First-principles data

WTaCa2O6 (space group P2_1/m) / HSE / computed E_g (direct): 1.79 eV
MgTmTbS4 (space group Imma) / HSE (remark: 4f levels left out) / computed E_g (direct): 2.75 eV
Ag2TeSe2S (space group Cmc21) / HSE / computed E_g (direct): 2.06 eV / computed band gap including spin-orbit coupling: 1.87 eV / computed min. direct gap (incl. SOC): 1.95 eV
TiRb2Cl4F2 (space group C2/m) / HSE / computed E_g (direct): 3.54 eV / computed band gap including spin-orbit coupling: 3.50 eV
AgSbP2S6 (space group P-1) / HSE / computed E_g (direct): 2.15 eV / computed band gap including spin-orbit coupling: 1.92 eV / computed min. direct gap (incl. SOC): 2.12 eV
CrCeOS2 (space group C2/m) / HSE / computed E_g (direct): 1.54 eV
WCrO4 (space group Cmmm) / GW (G0W0@HSE06) / computed E_g (direct): 2.06 eV / energy separation between the spin-up and spin-down valence band maxima: 2.52 eV / energy separation between the spin-up and spin-down conduction band minima: 0.65 eV / quasiparticle residue at the top of the valence band: 0.78 / Z factor at the conduction band edge: 0.78
SnPbBrCl3 (space group Cmcm) / HSE / computed E_g (direct): 3.05 eV / computed band gap including spin-orbit coupling: 2.98 eV / computed min. direct gap (incl. SOC): 3.00 eV
fergusonite NbCeO4 / HSE / computed E_g (direct): 2.97 eV [observed: band gap = 3.25 eV (monoclinic fergusonite, powder, 300 K, diffuse reflectance)]
Cd2Cs3Br7 (space group I4/mmm) / HSE / computed E_g (direct): 3.11 eV / computed band gap including spin-orbit coupling: 2.63 eV / computed min. direct gap (incl. SOC): 2.92 eV
β-Al2SrO4 (space group P6_3) / GW (G0W0@r2SCAN) / computed E_g (direct): 7.19 eV / quasiparticle residue at the top of the valence band: 0.80 / Z factor at the conduction band edge: 0.87 / computed band gap including spin-orbit coupling: 7.19 eV / computed min. direct gap (incl. SOC): 7.19 eV [observed: Al2SrO4 (P21): band gap = 6.5 eV, optical gap = 6.5 eV (onset of fundamental absorption in VUV spectra)]
V4Ni2O9 (space group Cc) / HSE / computed E_g (direct): 1.63 eV
TlAgAu2F8 (space group I-4) / HSE / computed E_g (direct): 3.04 eV / computed band gap including spin-orbit coupling: 3.03 eV / computed min. direct gap (incl. SOC): 3.10 eV
Au2La4O9 (space group Pbcn) / HSE / computed E_g (direct): 3.68 eV / computed band gap including spin-orbit coupling: 3.68 eV / computed min. direct gap (incl. SOC): 3.68 eV
MgMnSnF6 (space group P312) / HSE / computed E_g (direct): 5.07 eV / computed band gap including spin-orbit coupling: 4.47 eV
PuCaLiO5 (space group C2/c) / HSE / computed E_g (direct): 3.14 eV